DFT results

Calculations on HfB2O5 in P21/c, #14 with r2SCAN yield a bulk modulus of 240 GPa. In experiments on HfB2O5 (P21/c), the bulk modulus is 223 GPa (single crystal, synchrotron single-crystal X-ray diffraction in a diamond anvil cell).
Calculations on B6C in R-3m, #166 with r2SCAN yield a bulk modulus of 221 GPa.
Calculations on ZnNi2O3(O2) in C2/m, #12 with r2SCAN yield a bulk modulus of 97 GPa.
With r2SCAN+rVV10, we obtain for TlZnAsO4 in P21, #4 a bulk modulus of 46 GPa.